Simulation summary

ilmenite-type LiNbO3 (R-3), at 4 GPa
functional: DFT (PBEsol)
remark: without LO-TO splitting
maximum zone-center phonon frequency (no LO-TO splitting): 784 1/cm
expt.: LiNbO3 (R-3) at ambient pressure: highest zone-centre phonon 738 cm⁻¹ (powder, Raman scattering)

PbSnGeSe4, isolated sheet
functional: WC
calculated energy gap: 0.00 eV

TiMoGe2 (P-6m2)
functional: DFT (r2SCAN)
electronic DOS in a window of about ±0.2 eV centered on the Fermi energy: 0.562 states/eV per atom
mean Fermi speed: 3.840 10⁵ m/s

rhombohedral ordered InP0.6As0.4 (#160)
functional: DFT (r2SCAN)
electron effective mass m*: 0.04 mₑ

cubic Ca3Al intermetallic (#225)
functional: PET-MAD-S 1.6 (machine-learned potential)
enthalpy of formation: -0.07 eV atom⁻¹

Cr2O3 (R-3c), -1% biaxial strain in the (10-10) plane
functional: r2SCAN+rVV10
net magnetic moment μ: 0.00 μB/atom

Ti4Co7Ge6 (Im-3m), -1% uniaxial strain along [111]
functional: DFT (PBEsol)
average volume per atom: 12.6 Å³ per atom

cubic TlLiTi4O8 (thallium lithium titanium oxide) (#216)
functional: MACE-MPA-0 (machine-learned potential)
B0: 116 GPa

B20 NiSi
functional: DFT (PBEsol)
average volume per atom: 11.2 Å³ per atom
expt.: NiSi (Pnma): volume 12.09 Å³/atom (diffraction)

monoclinic Sn3SeTe2 (#12), -1.6% strain applied along the [010] axis
functional: DFT (r2SCAN)
a-axis length: 7.685 Å
unit-cell parameter b: 13.08 Å
length of lattice vector c: 7.679 Å
ρ_calc: 6.287 g/cm^3
mean distance to the closest neighbouring atom: 3.068 Å
minimum distance from Sn to its nearest neighbors: 3.030 Å

hexagonal Ti12In2TlSn intermetallic (#187)
functional: DFT (r2SCAN)
average volume per atom: 18.0 Å³ per atom

trigonal ScGe2SbSe5 (#156)
functional: GW (G0W0 from PBE)
calculated minimum direct energy gap: 0.923 eV

ScAgZr2O6 (I-42m)
functional: DFT (PBEsol)
average volume per atom: 12.4 Å³ per atom

BaCaHf2O6 (P4/mmm)
functional: DFT (PBE)
electron effective mass m*: 0.49 mₑ

hexagonal AlP2 (aluminum phosphide) (#191)
functional: DFT (PBEsol)
average volume per atom: 15.3 Å³ per atom

trigonal Mg2CdCu3O6 (magnesium cadmium copper oxide) (#156)
functional: optB88-vdW
electronic DOS in a window of about ±0.4 eV centered on the Fermi energy: 0.570 states/eV per atom
degree of spin polarisation around EF: -24.90 %
largest atomic spin magnetic moment: 0.553 μ_B

orthorhombic ordered Hf0.5Zr0.5O2 (#59), +3% strain applied along the [010] axis
functional: DFT (PBEsol)
calculated energy gap: 3.96 eV

hexagonal ordered InSe0.5S0.5 (#187), (0001) in-plane biaxial strain of +1.6%
functional: PBE+D3
strain energy Es: 3.538 meV atom⁻¹
avg. in-plane stress (+ = tension): 1.213 GPa

tetragonal BaHI (#129), sheared by +1.12% between the [100] and [001] axes
functional: GW (G0W0 from LDA)
calculated minimum direct energy gap: 3.795 eV

hexagonal TiMoN2 (titanium molybdenum nitride) (#187)
functional: PET-OMAD-S (machine-learned potential)
average volume per atom: 9.6 Å³ per atom

Ba2CoMoO6 (Fm-3m), at 4.5 GPa
functional: DFT (PBE)
average volume per atom: 12.9 Å³ per atom
expt.: Ba2CoMoO6 (Fm-3m) at ambient pressure: volume 13.22 Å³/atom (diffraction)

tetragonal MgN2 (magnesium nitride) (#139)
functional: DFT (LDA)
enthalpy of formation: -0.28 eV atom⁻¹

Ba3CdTa2O9 (P-3m1), +1.5% biaxial strain in the (0001) plane, other dimensions held
functional: DFT (PBE)
calculated minimum direct energy gap: 3.512 eV

hexagonal RbVBr3 (rubidium vanadium bromide) (#194)
functional: LDA (VWN)
calculated energy gap: 0.16 eV

monoclinic LiNi2BiO4 (lithium nickel bismuth oxide) (#12)
functional: PBE+U
average volume per atom: 13.4 Å³ per atom

trigonal TiSiC2 (#156), +1% strain applied along the [0001] axis
functional: DFT (r2SCAN)
remark: without LO-TO splitting
maximum zone-center phonon frequency (no LO-TO splitting): 743 1/cm

In4TeS3, sheet, +2% biaxial strain in its plane
functional: PW91
remark: doubtful
electron affinity (EA): 4.01 eV

trigonal MgCd3Zn2S6 (magnesium cadmium zinc sulfide) (#156), (0001) in-plane biaxial strain of +2%
functional: DFT (PBE)
electron effective mass m*: 0.16 mₑ

trigonal Ga2BAs3 (#156), (0001) in-plane biaxial strain of -1%
functional: MACE-MPA-0 (machine-learned potential)
remark: without LO-TO splitting
maximum zone-center phonon frequency (no LO-TO splitting): 416 1/cm

fluorite-type NiSi2
functional: CHGNet 0.3.0 (machine-learned potential)
remark: without LO-TO splitting
maximum zone-center phonon frequency (no LO-TO splitting): 56 1/cm

SnGeSeTe (P4mm)
functional: optB88-vdW
remark: doubtful
electron effective mass m*: 0.25 mₑ

trigonal ordered Zr0.5Ti0.5Br1.5Cl1.5 (#157), (0001)-plane biaxial strain: +1%, cell clamped out of plane
functional: PBE+D3(BJ)
mean distance to the closest neighbouring atom: 2.512 Å
minimum distance from Zr to its nearest neighbors: 2.513 Å
first-shell Zr bond distance (max.): 3.024 Å